DFT results

We ran r²SCAN+rVV10 on BaMg2P2 (#164) and found that its max. principal κL (300 K, BTE, r2SCAN) is 7.45 W m-1 K-1.
We ran GGA-PBEsol on DyB2C2 (P4/mbm) and found that its average volume per atom is 9.9 Å3/atom. Experimentally, it has a volume of 10.11 Å³/atom (diffraction).
We ran r²SCAN+rVV10 on NaGaTe2 (#140) and found that its degree of cancellation of the positive thermal expansivity contribution by negative-γ phonon modes at T = 300 K (r2SCAN meta-GGA) is 0.00 % and its adiabatic barocaloric coefficient dT/dp at 300 K from r2SCAN with van der Waals corrections is 18 K/GPa.
When ZrTi4N2 (#166) is calculated with r²SCAN, the volumetric mass density is 5.29 g/cm3, the energy above the convex hull of competing phases is 102 meV per atom, the cohesive energy (E_coh) is 6.01 eV atom⁻¹ and the electronic density of states at the Fermi level N(EF) is 0.93 per eV per atom.
When In2SiO5 (#58) is calculated with HSE, the calculated minimum vertical gap between the valence and conduction bands is 4.03 eV, the bandgap calculated with spin–orbit coupling (SOC) is 3.88 eV, the volumetric mass density is 4.90 g/cm3 and the energy above the convex hull of competing phases is 52 meV per atom.
When LuCuIn (#189) is calculated with r²SCAN+rVV10, from the Fermi surface, the mean plasma frequency is 4.08 eV.
When La2PtO4 (#139) is calculated with r²SCAN, the volumetric mass density is 8.50 g/cm3, the energy above the convex hull of competing phases is 78 meV per atom and the cohesive energy (E_coh) is 6.33 eV atom⁻¹.
We ran r²SCAN+U on Cu2Mg(PO4)2 (P1) and found that its bulk modulus K is 94 GPa.